Compound; Space group; Case; Theory; Remark; Result; observed
LiNbF6; Fm-3m, cubic; -; DFT-HSE06; -; theoretical E_g^dir 7.539 eV; -
ordered ZnGeP1.5Sb0.5; C2, monoclinic; -3.6% uniaxial strain along [010], other dimensions held; DFT-r2SCAN; -; theoretical E_g^dir 1.012 eV; -
CdSe; R3m, rhombohedral; -2% uniaxial strain along [1-100]; DFT-HSE06; -; "theoretical E_g^dir 1.471 eV; strain energy per atom 1.648 meV atom⁻¹; longitudinal stress in uniaxial tension (+) or compression (−) -0.893 GPa"; unstrained CdSe (P63mc): band gap 1.7 eV (300 K)
ordered Cd0.2Zn0.8Se0.8Te0.2; Imm2, orthorhombic; at 0.5 GPa; r2SCAN+rVV10; -; theoretical E_g^dir 1.246 eV; -
Cu2GaAsSe4; I-42m, tetragonal; -; CAM-B3LYP; -; theoretical E_g^dir 3.469 eV; -
KSrI3; Cmcm, orthorhombic; at 4 GPa; sX-LDA; -; theoretical E_g^dir 4.261 eV; -
Zn2SbBr; P-4m2, tetragonal; -; DD-RSH-CAM; -; theoretical E_g^dir 1.873 eV; -
TiSnPtSe6; P3m1; +3.6% biaxial strain in the (0001) plane, other dimensions held; HSE06+D3(BJ); doubtful: the gap is so narrow that the bands may be crossed or inverted; theoretical E_g^dir 0.236 eV; -
NaAlAsH; P63mc, hexagonal; at 9 GPa; DFT-HSE06; -; theoretical E_g^dir 3.668 eV; -
BiSbSTe2; Cm, monoclinic; -1% uniaxial strain along [010]; RS-DDH; -; theoretical E_g^dir 0.656 eV; -
ordered Sc0.5Al0.5N; P4/mmm, tetragonal; -2.4% biaxial strain in the (001) plane; DD-r2SCANH; -; theoretical E_g^dir 1.548 eV; -
wurtzite AlN; P63mc, hexagonal; -2.4% biaxial strain in the (10-10) plane; TPSSh; -; theoretical E_g^dir 5.239 eV; unstrained AlN (2H, P63mc): band gap 6.2 eV (direct)
cubic CeO2; -; +0.5% biaxial strain in the (111) plane; DD-r2SCANH; -; theoretical E_g^dir 3.392 eV; unstrained CeO2 (fluorite, Fm-3m): smallest direct gap 3.37 eV (powder, diffuse reflectance)
LiTlZrF6; P312, trigonal; +3% biaxial strain in the (0001) plane; BEEF-vdW; -; theoretical E_g^dir 5.737 eV; -
InPS4; I-4, tetragonal; +1.5% uniaxial strain along [001]; DD-RSH-CAM; -; theoretical E_g^dir 4.151 eV; unstrained InPS4 (I-4): band gap 3.44 eV
GePtO4; I41md, tetragonal; -; DD-r2SCANH; -; theoretical E_g^dir 3.057 eV; -
HgZn2Te3; P3m1, trigonal; +3.6% shear strain between [1-100] and [11-20]; DD-PBE0; -; theoretical E_g^dir 0.681 eV; -
Cd2TlPN4; Pmn21, orthorhombic; -; MGGAC; -; theoretical E_g^dir 0.154 eV; -
NaScAg2Cl6; R3; +1.5% biaxial strain in the (0001) plane; DFT-PBEsol; -; theoretical E_g^dir 2.602 eV; -
NaLiZnGeSe4; Pc; -; DD-r2SCANH; -; theoretical E_g^dir 3.378 eV; -
SrCaTe2; P4/mmm; -; DD-PBE0; -; theoretical E_g^dir 2.532 eV; -
tetragonal LaVO4; -; -; PBEsol0; -; theoretical E_g^dir 5.320 eV; -
Cu2ZnSnS4; I-4, tetragonal; -; HSEsol; -; theoretical E_g^dir 1.233 eV; -
Ag2ScBO4; I-4; +3.6% shear strain between [100] and [001]; DFT-HSE06; -; theoretical E_g^dir 2.919 eV; -
BaBi2O4; C2/m, monoclinic; at 4.5 GPa; HSE06+D3(BJ); -; theoretical E_g^dir 3.525 eV; -
Mg2SnO4; Cmc21, orthorhombic; -; DD-PBE0+SOC; -; theoretical E_g^dir 5.503 eV; -
ScGaAlN3; Imm2, orthorhombic; -; rev-vdW-DF2; -; theoretical E_g^dir 2.053 eV; -
Ba3SSe2; P-3m1; -; GW (G0W0@HSE06); -; theoretical E_g^dir 3.908 eV; -
AlSb; F-43m; +1.5% shear strain between [110] and [001]; GW (G0W0@r2SCAN); -; theoretical E_g^dir 2.462 eV; unstrained AlSb (zincblende, F-43m): smallest direct gap 2.2 eV (300 K)
Ba3As2O8; R-3m, rhombohedral; -; r2SCAN+D3(BJ); -; theoretical E_g^dir 5.442 eV; -
Ca3P2; P-3m1; -; DFT-HSE06; -; theoretical E_g^dir 2.477 eV; -
ordered Cs0.5Rb0.5LiZnO2; C222, orthorhombic; +2% uniaxial strain along [001]; DSH; -; theoretical E_g^dir 5.761 eV; -